Simulation summary

monoclinic Zr5Ti7O24 (Pc, No. 7)
functional: HSE06 hybrid DFT
computed lowest direct bandgap: 4.82 eV

orthorhombic CdZn2Te2Se (Cmc21, No. 36)
functional: HSE06 hybrid DFT
computed lowest direct bandgap: 2.01 eV
computed SOC-corrected band gap: 1.77 eV

monoclinic Cu2InGaTe2Se2 (C2, No. 5)
functional: HSE06 hybrid DFT
computed lowest direct bandgap: 0.98 eV
computed SOC-corrected band gap: 0.81 eV

tetragonal Rb2ZnGeSe4 (I-42m, No. 121)
functional: HSE06 hybrid DFT
computed lowest direct bandgap: 3.06 eV
computed SOC-corrected band gap: 2.58 eV

Rb-microcline (RbAlSi3O8)
functional: HSE06 hybrid DFT
computed lowest direct bandgap: 6.92 eV

rhombohedral Ga6Si5 (R-3c, No. 167)
functional: HSE06 hybrid DFT
computed lowest direct bandgap: 0.81 eV
computed SOC-corrected band gap: 0.73 eV

BaGe2O5 (Cmce)
functional: HSE06 hybrid DFT
computed lowest direct bandgap: 3.98 eV
computed SOC-corrected band gap: 3.97 eV

triclinic In3AsSe6 (P-1, No. 2)
functional: HSE06 hybrid DFT
computed lowest direct bandgap: 1.92 eV
computed SOC-corrected band gap: 1.42 eV

monoclinic CsAlTe3 (P21/c, No. 14)
functional: HSE06 hybrid DFT
computed lowest direct bandgap: 2.23 eV
computed SOC-corrected band gap: 2.07 eV

tetragonal Ba2NpMoO6 (I4/m, No. 87)
functional: HSE06 hybrid DFT
computed lowest direct bandgap: 1.12 eV

cubic MgO (Fm-3m, No. 225)
functional: HSE06 hybrid DFT
computed lowest direct bandgap: 6.54 eV
measured: band gap 7.7 eV (direct, optical)

orthorhombic LaI3 (Cmcm, No. 63)
functional: HSE06 hybrid DFT
computed lowest direct bandgap: 2.89 eV

orthorhombic SrIn2Te2Se2 (Cccm, No. 66)
functional: HSE06 hybrid DFT
computed lowest direct bandgap: 2.57 eV
computed SOC-corrected band gap: 2.06 eV

orthorhombic Tb(SeO3)Cl (Pnma, No. 62)
functional: HSE06 hybrid DFT
remark: 4f levels left out
computed lowest direct bandgap: 6.05 eV

monoclinic Ag4ZnSi2S7 (Cc, No. 9)
functional: HSE06 hybrid DFT
computed lowest direct bandgap: 2.85 eV
computed SOC-corrected band gap: 2.50 eV
density ρ: 4.31 g/cm³
energy relative to competing phases: 12 meV atom⁻¹

Ba12Ru3MoO28 (P1)
functional: HSE06 hybrid DFT
computed lowest direct bandgap: 0.53 eV

MgHgSn2(SO4)6 (R3)
functional: r²SCANh
computed lowest direct bandgap: 4.51 eV
computed SOC-corrected band gap: 4.43 eV
density ρ: 3.70 g/cm³
energy relative to competing phases: -5 meV atom⁻¹

BaY2PdO5 (P4/mbm)
functional: HSE06 hybrid DFT
computed lowest direct bandgap: 4.05 eV

orthorhombic CdSiAsP (I212121, No. 24)
functional: HSE06 hybrid DFT
computed lowest direct bandgap: 1.83 eV
computed SOC-corrected band gap: 1.80 eV

MgGa2GeN4 (Pmn21)
functional: HSE06 hybrid DFT
computed lowest direct bandgap: 3.65 eV
computed SOC-corrected band gap: 3.65 eV

RbCuZrTe3 (Cmcm)
functional: HSE06 hybrid DFT
computed lowest direct bandgap: 0.19 eV
computed SOC-corrected band gap: 0.00 eV

monoclinic GeSi2As3 (C2/m, No. 12)
functional: optB86b-vdW
computed lowest direct bandgap: 0.69 eV

tetragonal LuBi2O4Br (P4/mmm, No. 123)
functional: HSE06 hybrid DFT
computed lowest direct bandgap: 2.83 eV
computed SOC-corrected band gap: 2.15 eV

rhombohedral Y3SbO6 (R3, No. 146)
functional: HSE06 hybrid DFT
computed lowest direct bandgap: 3.77 eV
computed SOC-corrected band gap: 3.67 eV

hexagonal Al3BC3 (P63/mmc, No. 194)
functional: HSE06 hybrid DFT
computed lowest direct bandgap: 3.23 eV

tetragonal Mg5Te4S (I-4m2, No. 119)
functional: HSE06 hybrid DFT
computed lowest direct bandgap: 3.06 eV

orthorhombic AgSbTe (Pnma, No. 62)
functional: r²SCANh
computed lowest direct bandgap: 0.21 eV
density ρ: 5.95 g/cm³
energy relative to competing phases: 15 meV atom⁻¹

tetragonal Ga4GeSb2Te (I-4, No. 82)
functional: HSE06+D3
computed lowest direct bandgap: 1.17 eV
computed SOC-corrected band gap: 0.84 eV
density ρ: 5.64 g/cm³
energy relative to competing phases: 6 meV atom⁻¹

colquiriite LiCaAlF6
functional: PBE0
computed lowest direct bandgap: 10.93 eV
density ρ: 2.96 g/cm³
energy relative to competing phases: -21 meV atom⁻¹
measured: band gap 12.65 eV (Li2ZrF6 type), density 2.99 g/cm³ (trigonal, 300 K)

rock-salt GaN
functional: r²SCANh
computed lowest direct bandgap: 4.24 eV
computed SOC-corrected band gap: 1.95 eV
density ρ: 7.49 g/cm³
energy relative to competing phases: 477 meV atom⁻¹
measured: GaN (P63mc): band gap 3.39 eV (300 K); GaN (wurtzite, P63mc): band gap 3.51 eV (2 K), density 6.15 g/cm³

MgGeO3 ilmenite
functional: HSE06 hybrid DFT
computed lowest direct bandgap: 6.14 eV
computed SOC-corrected band gap: 6.01 eV
measured: MgGeO3 (Pbca): optical gap 5.68 eV (polycrystal, 295 K, diffuse reflectance)

monoclinic ZrSe2S (P21/m, No. 11)
functional: HSE06+D3
computed lowest direct bandgap: 1.18 eV
computed SOC-corrected band gap: 1.05 eV
density ρ: 5.48 g/cm³
energy relative to competing phases: -13 meV atom⁻¹